First-principles data

Q: What does DFT (r2SCAN) give for In8RhLa2 (P4/mmm)?
A: The atomic volume is 25.3 Å³/atom.
As measured, it has a volume of 24.77 Å³/atom (293 K, diffraction).

Task: estimate the SevenNet-0 (machine-learned potential) result for Bi2CF2 (P-3m1) (same cell size and shape as Y2CF2).
Answer: G_VRH 29.71 GPa, polycrystalline Young's modulus (Hill) 82.80 GPa, elastic constant C11 171.2 GPa, elastic constant C12 120.0 GPa, elastic constant C13 109.5 GPa and elastic constant C33 153.4 GPa